DFT results

Task: estimate the PBEsol result for Sc4O3 in I4/mmm.
Answer: theoretical E_gap 0.00 eV

Task: estimate the HSE06 result for a 2D form of C3NH5Cl.
Answer: theoretical E_gap 5.44 eV

Task: estimate the PBEsol result for cesium lead bromide in P4/mbm, No. 127 ([001] axis strained uniaxially by -3%).
Answer: theoretical E_gap 1.60 eV

Q: What does AM05 give for La4CoBiSb in Amm2, No. 38?
A: The theoretical E_gap is 0.00 eV.

Q: What does evGW0@PBEsol give for rhombohedral perovskite BiAlO3 (-1% equibiaxial strain in (10-10)) (remark: doubtful: the step to a band edge, which was taken from another method's bands, may not hold here)?
A: The theoretical E_gap is 3.88 eV.

Q: What does r²SCAN+D3(BJ) give for C2H6Cd in P2_1/c, No. 14 (under 1 GPa)?
A: The theoretical E_gap is 4.18 eV.

Task: estimate the optPBE-vdW result for Ta3Pb3C4Ge2 in Pmm2, No. 25.
Answer: theoretical E_gap 0.00 eV

Task: estimate the r²SCAN+D4 result for GaSCl in Amm2, No. 38.
Answer: theoretical E_gap 2.99 eV

Task: estimate the HSE12s+SOC result for ordered MoReS3.5Se0.5 in P3m1, No. 156 (under 0.5 GPa).
Answer: theoretical E_gap 0.00 eV

Q: What does ωB97X give for KGdTe2 in R-3m (+1.5% uniaxial strain along [1-100])?
A: The theoretical E_gap is 5.90 eV.

Task: estimate the PBEsol result for BaHgAsF in P4/nmm (at 1.5 GPa).
Answer: theoretical E_gap 0.00 eV

Task: estimate the TM result for TaGeW2Si2 in Amm2, No. 38 (under 20 GPa).
Answer: theoretical E_gap 0.00 eV

Q: What does HSE06 give for Os2B3 in P63/mmc?
A: The theoretical E_gap is 0.00 eV.

Q: What does LAK give for Li5NBr2 in Immm, No. 71 (+3% equibiaxial strain in (001))?
A: The theoretical E_gap is 2.64 eV.

Q: What does revM11 give for ordered Mg0.5Zn0.25Hg0.25Te in Pmm2, No. 25?
A: The theoretical E_gap is 5.93 eV.

Task: estimate the HSE06 result for Tl2CdPbS4 in I-42m, No. 121.
Answer: theoretical E_gap 1.29 eV

Q: What does HSE06 give for AgCuZn4 in C2/m, No. 12 ((100)-plane biaxial strain: -4.5%, cell clamped out of plane) (remark: doubtful: it relaxed to a cell whose proportions differ from the given one's by over 8%)?
A: The theoretical E_gap is 0.00 eV.

Q: What does LDA give for delafossite PdCoO2 in R-3m, No. 166 ([0001] axis strained uniaxially by -2%)?
A: The theoretical E_gap is 0.00 eV.
Experimentally, unstrained PdCoO2 (delafossite, R-3m) has a band gap of 0 eV (metallic, no gap).

Task: estimate the WC result for AuCu8 in I4/mmm, No. 139.
Answer: theoretical E_gap 0.00 eV

Task: estimate the HSE06 result for CuNiO2 in Pmmm (+0.5% uniaxial strain along [010]).
Answer: theoretical E_gap 0.00 eV
Measurements on CuNiO2 (phase not stated) find a band gap of 2.4 eV (sol-gel film on p-Si).

Q: What does HSE06 give for DyAgCu4 in F-43m, No. 216 (-1% equibiaxial strain in (111))?
A: The theoretical E_gap is 0.00 eV.

Task: estimate the r²SCANh result for PbGe3Te4 in Cm.
Answer: theoretical E_gap 1.09 eV

Task: estimate the r2SCAN result for Ca3MgGe6 in Pm, No. 6.
Answer: theoretical E_gap 0.00 eV

Task: estimate the HSE06 result for Sr2Bi2O2Se3 in C2/m, No. 12.
Answer: theoretical E_gap 1.75 eV